Simulation summary

When 3R-tungsten disulfide ((0001) plane strained biaxially by -1.2%) is calculated with vdW-DF-C09, the me* is 0.48 m0. We ran PBE on KAu3S2 [No. 12] ((001) plane strained biaxially by -0.75%) and found that its me* is 0.38 m0. We ran revPBE on orthorhombic zinc germanium nitride [No. 33] and found that its me* is 0.18 m0. We ran TPSS on antifluorite beryllium carbide (-0.75% strain applied along the [111] axis) and found that its me* is 0.29 m0. We ran PBE on ordered Ga0.5Al0.5N [No. 160] ((0001) plane strained biaxially by +1%) and found that its me* is 0.21 m0. When ordered Sn0.25Si0.75C [No. 215] (+0.8% strain applied along the [111] axis) is calculated with PBE, the me* is 0.55 m0. When tetragonal strontium titanate [No. 140] ((001) plane strained biaxially by -2%) is calculated with LDA, the me* is 0.62 m0. Measurements on unstrained SrTiO3 (I4/mcm) find an electron mass of 1.5 m_e (single crystal, quantum oscillations). We ran r2SCAN on LaCuSTe [P21/c] (+0.75% biaxial strain in the (010) plane) and found that its me* is 0.39 m0. We ran r2SCAN on K2PbSnCl6 [No. 123] and found that its me* is 0.24 m0. When Mg4SnSiO8 [No. 216] is calculated with PBEsol, the me* is 0.31 m0. We ran LAK on ordered PbSe0.2Te0.8 [No. 166] (-3% strain applied along the [11-20] axis) and found that its me* is 0.16 m0. When cotunnite-type SnCl2 [Pnma] is calculated with rev-vdW-DF2 (remark: doubtful), the me* is 0.90 m0.